Within r²SCAN+D3(BJ), triclinic C24H16F4I2N2 (space group P-1) (+1.2% [010] uniaxial strain) is found to have a harmonic mean of the directional hole effective masses of 2.958 m₀.

Within DFT (PBEsol), BaVS3 (space group Pm-3m) (at 2 GPa) (remark: doubtful) is found to have a max. atomic spin moment m_s of 0.289 μ_B.

trigonal VW2S4Te2 (space group P3m1) was studied in optPBE-vdW, where its theoretical band gap equals 0.00 eV.

trigonal Sn2Cu3Ni6Pd (space group P-3m1) was studied in r2SCAN meta-GGA, where its DOS within ~0.4 eV of E_F equals 0.689 states/eV per atom.

cubic HfCu (space group Pm-3m) was studied in r2SCAN meta-GGA, where its V/N equals 16.6 Å³ per atom.

Within RS-DDH, monoclinic C28H16N2 (space group C2/c) is found to have a theoretical band gap of 2.89 eV.

monoclinic Mg2Cd4SeTe5 (space group Cm) was studied in r2SCAN meta-GGA, where its V/N equals 33.5 Å³ per atom.

tetragonal Fe3B2 (space group P4/mbm) (at a pressure of 1.5 GPa) was studied in TASK, where its theoretical band gap equals 0.00 eV.

rhombohedral MoReS2Se2 (space group R3m) was studied in rev-vdW-DF2, where its E_f equals -0.56 eV per atom.

Within r2SCAN meta-GGA, rhombohedral Mo6Nb (space group R-3m) is found to have a DOS within ~0.2 eV of E_F of 0.488 states/eV per atom.

Within r²SCAN+D4, cubic CdO (space group Fm-3m) (-0.8% biaxial strain parallel to (001)) is found to have a DOS within ~0.2 eV of E_F of 0.040 states/eV per atom.

Within DFT (PBEsol), orthorhombic PtTiSi2 (space group Pmmm) is found to have a V/N of 13.9 Å³ per atom.

cubic perovskite TiLaO3 (at a pressure of 8 GPa) was studied in DFT (PBEsol), where its V/N equals 11.5 Å³ per atom. When TiLaO3 (Pm-3m) at ambient pressure is measured, the volume is 12.05 Å³/atom (diffraction).

Within CHGNet 0.3.0 (machine-learned potential), tetragonal CaC4O4 (space group I4_1/amd) (+1.6% [100] uniaxial strain) is found to have a V/N of 13.9 Å³ per atom.

double perovskite NbAlSr2O6 (biaxially strained by +3% in the (001) plane, cell otherwise fixed) was studied in HSE06+BSE, where its binding energy E_b of the lowest-energy direct exciton equals 0.721 eV and its refractive index at 589 nm including excitonic effects equals 2.189.

CaGeTe2 (space group Fd-3m) was studied in PET-OMat-S (machine-learned potential), where its E_f equals -0.81 eV per atom.

Within DFT (PBEsol), YLuBi (space group P4/nmm) (on the lattice of YLuSb) is found to have a DOS within ~0.2 eV of E_F of 0.736 states/eV per atom.

Within r2SCAN meta-GGA, NbMoN2 (space group R-3m) (at 9 GPa) is found to have a unit-cell parameter a of 3.111 Å, a c of 14.56 Å, a density ρ of 8.848 g/cm3, a mean NN distance of 2.167 Å, a minimum distance from Mo to its nearest neighbors of 2.170 Å and a maximum distance from Mo to its first-shell neighbors of 2.170 Å.

Within HSE06 hybrid DFT, TiSi (space group P4/mmm) (remark: doubtful: the cell is unstable against strain in DFT) is found to have an elastic stiffness c11 of 289.3 GPa, an elastic stiffness c12 of 33.29 GPa, an elastic stiffness c13 of 97.84 GPa, an elastic stiffness c33 of 288.4 GPa and an elastic stiffness c44 of 79.59 GPa.

Ti3MoRh2 (space group P-3m1) was studied in MACE-MPA-0 (machine-learned potential), where its V/N equals 15.1 Å³ per atom.

Within DFT (PBEsol), Cu2SiSe4 (space group I-42m) (+2.4% biaxial strain in the (110) plane, other dimensions held) is found to have a DOS within ~0.2 eV of E_F of 0.775 states/eV per atom, an E(ε) − E(0) of 7.470 meV per atom and a direction-averaged in-plane stress σ_ip (positive for tension) of 2.275 GPa.

triclinic C22H10Cl4N2 (space group P-1) (at a pressure of 1.5 GPa) was studied in r²SCAN+D3(BJ), where its V/N equals 11.0 Å³ per atom. Experiment gives C22H10Cl4N2 (P-1) at ambient pressure a volume of 12.57 Å³/atom (174 K, diffraction).

orthorhombic C2Cl3N (space group Cmc2_1) (at a pressure of 3 GPa) was studied in GW (G₀W₀@HSE06), where its theoretical band gap equals 7.89 eV.

Within DFT-LDA, CI2Se4 (space group Pna21) (at 2 GPa) is found to have a CBM effective mass of 0.34 m₀.